{"compound": "CoGa2Al6", "space_group": "Immm", "system": "(001) surface, 12.4 Å film", "method": "r2SCAN+rVV10", "surface energy [J/m2]": 1.14}
{"compound": "Sn8AgAu6", "space_group": "#148", "system": "substitutional indium on the tin site (6-fold site), substituted fraction x = 1/16", "method": "PBEsol", "density of states within about 0.4 eV of the Fermi level [states/eV per atom]": 0.394}
{"compound": "NiIrScY", "space_group": "#216", "method": "PBEsol", "lowest optical phonon at the zone centre (negative if imaginary) [cm⁻¹]": 103.2}
{"compound": "Cd4RbP2As", "space_group": "#166", "system": "substitutional selenium on the phosphorus site, Se doping level: 12.5%", "method": "r²SCAN", "calculated gap between filled and empty levels [eV]": 0.000}
{"compound": "MnPdTe2", "space_group": "R3m", "system": "sheet, 3 layers", "method": "r2SCAN+rVV10", "calculated band gap [eV]": 0.00}
{"compound": "Ba2As (110)", "space_group": "#225", "system": "slab thickness = 16.4 Å", "method": "HSE06", "remark": "doubtful: it includes the strain energy of another functional's geometry", "surface energy [J/m2]": 0.45}
{"compound": "MoP", "system": "(110) film, thickness of about 8 Å, with substitution of the outermost P by As", "method": "PBEsol", "mean distance to the nearest neighbour [Å]": 2.370, "height between the outermost atoms [Å]": 7.196, "distance from a replaced site to the nearest atom of the rest of the film [Å]": 2.503}
{"compound": "kotulskite (PdTe)", "space_group": "P63/mmc", "system": "(10-10) surface, 3.6 Å film", "experimental value": "bulk PdTe (P63/mmc): band gap = 0 eV (a metal, no gap)", "method": "WC", "calculated band gap [eV]": 0.00}
{"compound": "GaAl5As6", "space_group": "P-4m2", "method": "mBJ", "median energy of the optical transitions [eV]": 4.949}
{"compound": "Nb5Se4", "space_group": "#87", "system": "substitutional yttrium on the niobium site (7-fold site), substituted fraction x = 1/15", "method": "r²SCAN", "lattice constant a [Å]": 9.993, "lattice constant c [Å]": 3.507, "mean distance from the doped site to its 7 nearest neighbours [Å]": 2.820, "change in volume per atom [%]": 2.719}
{"compound": "PdTa3 (100)", "space_group": "#65", "system": "slab thickness = 3.4 Å", "method": "r2SCAN+SOC", "density of states within about 0.2 eV of the Fermi level [states/eV per atom]": 1.191}
{"compound": "AlCuCa", "system": "(100) film, thickness: approx. 14 Å, indexing: ordered cell", "method": "optPBE-vdW", "density of states within about 0.2 eV of the Fermi level [states/eV per atom]": 0.473}